MoSeTe, two-dimensional (2D) nanosheet, biaxial strain ε∥ = +3.6% / r2SCAN meta-GGA / electron affinity (EA) 4.43 eV
Ni3PtSiGe3 (Pm) / GGA-PBE (remark: doubtful: it includes the strain energy of another functional's geometry) / ΔHf -0.37 eV/atom
MoTaGeSi3 (Amm2), (001) in-plane biaxial strain of -0.75% / PET-OMAD-S (machine-learned potential) / strain energy Es 1.853 meV atom⁻¹ / average in-plane stress (tensile positive) -2.822 GPa
MoZrO5 (I4mm) / r2SCAN meta-GGA / ΔHf -2.63 eV/atom
rock-salt cadmium telluride (Fm-3m) / optB86b-vdW / electronic DOS in a window of about ±0.2 eV centered on the Fermi energy 0.432 states/eV per atom / average vF 5.855 10⁵ m/s
Ti2CO (R-3m) / MACE-MPA-0 (machine-learned potential) / Hill shear modulus 117.7 GPa / polycrystalline Young's modulus (Hill) 298.1 GPa / elastic tensor component C11 391.2 GPa / elastic tensor component C12 128.8 GPa / elastic tensor component C13 124.2 GPa / elastic tensor component C33 377.7 GPa
CsCl-type LiAg (Pm-3m) / AM05 / V/N 15.1 Å³ per atom; vs lab value: volume = 15.90 Å³/atom (diffraction)
NbHfVO6 (Cm), in the VTiNbO6 lattice / GGA-PBE / magnetization M 0.22 μB/atom
RhNb (Pmma) / GGA-PBEsol / V/N 15.4 Å³ per atom; vs lab value: volume = 15.25 Å³/atom (diffraction)
ordered ZnSe0.5Te0.5 (P3m1), +3% shear deformation between [1-100] and [0001] / MACE-MPA-0 (machine-learned potential) / lowest ω_opt(Γ) (< 0 if imaginary) 45.89 cm-1
In2AlAsSb2 (P3m1), at 2 GPa / GGA-PBEsol / lowest ω_opt(Γ) (< 0 if imaginary) 26.28 cm-1
PdAgLi2 (Fm-3m) / GGA-PBE / calculated band-gap energy 0.00 eV
PbGeSi4N8 (R3m) / GGA-PBE / orientationally averaged effective hole mass (harmonic average) 1.003 m₀
Al2NiRu (P4/mmm), (001) in-plane biaxial strain of +1% / GGA-PBEsol (remark: without LO-TO splitting) / highest optical phonon frequency at Γ 393 cm-1
copper(II) oxide (P4_2/mmc) / GGA-PBEsol / length of lattice vector a 2.897 angstrom / cell length c 5.103 angstrom / crystal density 6.167 g cm⁻³ / mean nearest-neighbour (NN) spacing 1.930 angstrom; vs lab value: CuO (tenorite, C2/c): density = 6.509 g/cm³ (299 K, X-ray density)
Ga2Sc2SbN5 (I-4m2) / HSEsol / calculated band-gap energy 0.68 eV
MoWTaP3 (R3) / SevenNet-0 (machine-learned potential) / ΔHf -0.67 eV/atom
WLa2S6 (R-3), under 4.5 GPa / rSCAN (remark: doubtful) / electronic DOS in a window of about ±0.2 eV centered on the Fermi energy 0.159 states/eV per atom
InTaS2 (P-6m2) / PW91 / V/N 21.5 Å³ per atom
ordered Li2MgSi0.5Sn0.5 (Cmm2) / MACE-MPA-0 (machine-learned potential) / ΔHf -0.30 eV/atom
ordered Cd0.5Hg0.5S0.75Se0.25 (P3m1), (10-10) in-plane biaxial strain of -2% / GGA-PBE / lowest ω_opt(Γ) (< 0 if imaginary) 21.48 cm-1
Zr3Si3N8 (R-3m) / GGA-PBE / ΔHf -0.90 eV/atom
Be2SbI (P3m1) / GW (G₀W₀@PBE) / calculated Eg (direct) 1.165 eV
MnZr3Hf4 (Pmm2) / MACE-MPA-0 (machine-learned potential) / bulk modulus 78 GPa